LDA run on ScGaO₃ (001) surface [C2/m], d_slab = 11.7 Å finished: ionization potential (IP) = 7.0 eV
rev-vdW-DF2 run on SnPtS₄ [P2/m], atomically thin sheet, 1L finished: ionization potential (IP) = 6.4 eV
r²SCAN+D3(BJ)-ATM run on trirutile-type lithium hexafluorotitanate (001) surface, d_slab = 4.5 Å finished: ionization potential (IP) = 8.9 eV
LDA run on ordered Zr₀.₅Ti₀.₅O₂ (100) surface [I4̄m2], d_slab = 7.7 Å finished: ionization potential (IP) = 7.1 eV
GGA-PBE run on ordered Sr₀.₆Ca₀.₄O (010) surface [C2/m], d_slab = 7.0 Å finished: ionization potential (IP) = 2.6 eV
vdW-DF-C09 run on H₂Al₂SO₃, neutral Al vacancy (4-fold site) in a sheet, calculated in a cell of 32 atoms (remark: doubtful) finished: ionization potential (IP) = 5.9 eV
PBE+D3(BJ) run on ordered GaTe₀.₅Se₀.₅ [P3̄m1], atomically thin sheet, 1L (remark: doubtful) finished: ionization potential (IP) = 5.4 eV
PBEsol+D3 run on Al₂NP (100) surface [P4̄m2], d_slab = 12.4 Å finished: ionization potential (IP) = 4.7 eV
HSE06@PBE run on HfSSe [P3m1], atomically thin sheet, 3L finished: ionization potential (IP) = 6.2 eV
GGA-PBEsol run on TiSiC₂ (112̄0) surface [P3m1], d_slab = 9.7 Å finished: ionization potential (IP) = 4.3 eV
PBE+D3(BJ) run on Y2Bi2Se3Te3 [Cm], sheet, 1 layer (remark: doubtful) finished: ionization potential (IP) = 5.1 eV
HSE06@PBE run on LiOH (lithium hydroxide) [P4/nmm], atomically thin sheet, 2L finished: ionization potential (IP) = 6.4 eV
HSE06 run on BiNbS₂Se₂ [Pm], atomically thin sheet, 1L (remark: doubtful: the step to a band edge, which was taken from another method's bands, may not hold here) finished: ionization potential (IP) = 5.8 eV
r²SCAN run on chalcostibite copper antimony disulfide (100) surface, d_slab = 12.0 Å finished: ionization potential (IP) = 5.1 eV; vs experiment: CuSbS2 (Pnma): ionisation energy 4.98 eV (thermally treated, after in vacuo surface cleaning, residual Na and oxide, XPS)
LDA run on ordered Sn₀.₂₅Ge₀.₇₅ (101̄0) surface [P3̄m1], d_slab = 14.4 Å, hydrogen termination finished: ionization potential (IP) = 4.0 eV
HSE06@PBE run on ZrS₂ (zirconium(IV) sulfide) [P3̄m1], atomically thin sheet, 1L finished: ionization potential (IP) = 6.9 eV; vs experiment: ZrS2 (P-3m1): ionisation energy 6.9 eV (single crystal, (001) face, photoemission threshold)
PBEsol+D3(BJ) run on BeCdZnSe₃ (112̄0) surface [P3m1], d_slab = 5.9 Å finished: ionization potential (IP) = 5.8 eV
r²SCAN+D3(BJ) run on Sb₃GaSeS₃Te₂ [Cm], atomically thin sheet, 1L (remark: doubtful) finished: ionization potential (IP) = 5.8 eV
revPBE+D3(BJ) run on CaH₂O₂ [P3̄m1], atomically thin sheet, 3L finished: ionization potential (IP) = 4.7 eV
rSCAN run on ordered Sc₀.₅In₀.₅N (110) surface [P4/mmm], d_slab = 4.6 Å finished: ionization potential (IP) = 3.9 eV
HSE06 run on Sb2Te3 [R-3m], sheet, 2 layers finished: ionization potential (IP) = 4.8 eV
LDA run on CuPt-ordered In₀.₅Al₀.₅P (112̄0) surface, d_slab = 8.0 Å finished: ionization potential (IP) = 5.7 eV
r²SCAN run on Cd4S3Te [R-3m], (11-20) surface, 7.8 Å film finished: ionization potential (IP) = 5.2 eV
HSE06@PBE run on NaSi2N3 [Cmc21], (110) surface, 9.5 Å film finished: ionization potential (IP) = 5.4 eV
PBEsol0 run on YSc₂In₂N₅ (010) surface [Imm2], d_slab = 6.9 Å finished: ionization potential (IP) = 4.8 eV
HSE06@PBE run on SiO₂ (silicon dioxide), (0001) thin film, around 7 angstroms thick, outermost oxygen swapped out for sulfur finished: ionization potential (IP) = 8.0 eV
revTPSS run on PbSnSSe [R3m], (11-20) surface, 6.3 Å film finished: ionization potential (IP) = 4.2 eV
GGA-PBEsol run on Na₄ZnCdS₄ (001) surface [I222], d_slab = 16.3 Å finished: ionization potential (IP) = 4.9 eV
GGA-PBEsol run on Cd2ZnS2Se [I-4m2], (100) surface, 6.1 Å film finished: ionization potential (IP) = 5.6 eV
GGA-PBEsol run on c-silicon (111) surface, d_slab = 15.7 Å, hydrogen termination finished: ionization potential (IP) = 4.7 eV
LAK run on CdCl2 [R-3m], sheet, 2 layers finished: ionization potential (IP) = 8.5 eV
GGA-PBEsol run on SnSSe (110) surface [Imma], d_slab = 10.6 Å finished: ionization potential (IP) = 5.8 eV